Calculated properties

AuZn2 [I4/mmm], +0.75% uniaxial strain along [110] | vdW-DF-cx | cell volume per atom 14.9 Å³ per atom
t-zirconium(IV) oxide | rigid-ion Morse (force field) (remark: doubtful) | cell volume per atom 11.0 Å³ per atom [experiment: volume 11.16 Å³/atom (diffraction)]
ordered BaZr0.5Ti0.5O3 [#25] | PET-OMat-S+D3(BJ) (machine-learned potential) | cell volume per atom 14.1 Å³ per atom
YLuO3 [#156], -3% equibiaxial strain in (0001) | LAK | cell volume per atom 13.1 Å³ per atom
ordered In0.2Ga0.8P [#44] | PBE | cell volume per atom 21.9 Å³ per atom
ordered Hf0.5Zr0.5GeO4 [#35] | MACE-MPA-0+D3(BJ) (machine-learned potential) | cell volume per atom 11.1 Å³ per atom
Na3SbO3 [#217] | PBEsol | cell volume per atom 15.2 Å³ per atom
GaAlO3 [#8], +1.5% equibiaxial strain in (100) | MACE-MPA-0 (machine-learned potential) | cell volume per atom 10.4 Å³ per atom